| Crystal | Space group | Functional | Result | lab value |
|---|---|---|---|---|
| K₂CaF₄ | I4/mmm | HSE06@PBE | calculated direct gap E_g,dir 8.212 eV | - |
| rutile-type IrO₂ | - | PBEsol | bulk resistivity at room temperature 8.0 μΩ·cm | resistivity 35 μΩ cm (rutile, bulk) |
| Cu₃ScGa₂O₆ | C2/m | PBEsol | G_VRH 53.02 GPa; VRH-averaged elastic modulus E 143.1 GPa; highest zone-center phonon frequency of the computed cell 697.3 1/cm; energy relative to the composition-weighted average of CuGaO₂ and CuScO₂ in their R3̄m forms 27.50 meV atom⁻¹; Voigt-Reuss-Hill Poisson ratio ν_VRH 0.349; longitudinal wave velocity of the polycrystalline aggregate 6.351 km s⁻¹ | - |
| ordered Cd₀.₅Zn₀.₅Se | R3m | PBE | calculated electronic band gap 0.62 eV | Cd0.5Zn0.5Se (alloy, F-43m): band gap 2.1 eV (experimental value quoted from Adachi's 2009 compilation) |